B4NAs3 [Amm2] / LDA / calculated band gap 0.0 eV
Ba2CuS3 [Immm] / HSE12 / calculated band gap 0.0 eV
trigonal Ge₃S₃SeTe₂ [P31m], in the unit cell of Hf₃S₃SeTe₂ / rVV10 / calculated band gap 0.0 eV
orthorhombic ordered Hf₀.₂₅Ti₀.₅Zr₀.₂₅O₂ [Imm2] / HSE / calculated band gap 4.0 eV
diamond (carbon), -1.5% [110] uniaxial strain / GFN1-xTB (tight binding) / calculated band gap 5.8 eV; vs measured: unstrained C (diamond, Fd-3m): band gap 5.5 eV (298 K)
monoclinic Ga₂AlAs₂P [Cm] / optPBE-vdW / calculated band gap 0.9 eV
triclinic ordered Ba₁.₅Sr₀.₅N₂Br [P1], in the unit cell of Ba₃SrN₄I₂ / HSE / calculated band gap 0.0 eV
Hf2Ta3Rh [R-3m] / sX-LDA / calculated band gap 0.0 eV
rhombohedral antimony(III) oxyfluoride [R3̄m] / GGA-PBEsol / calculated band gap 2.9 eV
AgCNS [C2/c], at 12 GPa / LDA / calculated band gap 1.2 eV; vs measured: AgCNS (C2/c): band gap 3.4 eV (powder, nanostructure, diffuse reflectance)
NiZnTe [F-43m] / PBEsol+DMFT / calculated band gap 0.0 eV
rhombohedral V₃MoO₆ [R3] / HSE (remark: doubtful) / calculated band gap 0.7 eV
Ir2Si [P-62m] / r²SCAN / calculated band gap 0.0 eV
orthorhombic Fe₂Pt [Cmmm] / HSE / calculated band gap 0.0 eV
hcp Ni [P63/mmc], +4.5% shear strain between [1-100] and [11-20] / HSE (remark: doubtful: the cell isn't fully relaxed) / calculated band gap 0.0 eV; vs measured: unstrained Ni (Fm-3m): band gap 0 eV (a metal, no gap)
Sr6GeO8 [Fm-3m] / HLE17 / calculated band gap 3.0 eV
trigonal actinium oxide [P3̄m1], under 8 GPa pressure / AM05 / calculated band gap 3.9 eV
orthorhombic barium disulfide [Immm] / HSE (remark: doubtful: two programs disagree under PBEsol) / calculated band gap 2.1 eV; vs measured: BaS2 (C2/c): band gap 2.72 eV (nanostructure, diffuse reflectance)
tetragonal ordered LiMg₀.₅Zn₀.₅Sb [P4̄m2] / LC-ωPBE / calculated band gap 5.2 eV
tetragonal LiZn₂AlO₄ [I4̄2m] / HSE / calculated band gap 4.3 eV
L11 PtPd [R3̄m] / GGA-PBEsol / calculated band gap 0.0 eV
TiZrMo2Si2 [I4mm] / HSE / calculated band gap 0.0 eV
CdIr2Sn2 [P-3m1], +1% biaxial strain in the (0001) plane / HISS / calculated band gap 0.0 eV
YInGe2O7 [C2], +1% biaxial strain in the (001) plane / HISS / calculated band gap 5.7 eV